Computed values

- defect chalcopyrite cadmium indium telluride, at 4 GPa: PBEsol volume per atom 31 Å³ per atom; vs observed: CdIn2Te4 (I-4) at ambient pressure: volume = 34.10 Å³/atom (diffraction)
- weberite-type La3TaO7, -3% uniaxial strain along [010]: r2SCAN longest Ta–X distance (X = first-shell neighbor) 2.006 Å, mean transverse normal strain 0.572 %
- cubic Hf4BN3 in Pm-3m, no. 221: mBEEF formation energy -1.6 eV per atom
- tetragonal CaMgPH in P4/nmm, no. 129: PBEsol hole effective mass mh* harmonically averaged over directions 0.798 m_0, Hill shear modulus 32.01 GPa, polycrystalline Young's modulus (Hill) 78.64 GPa, C11 122.5 GPa, C12 15.65 GPa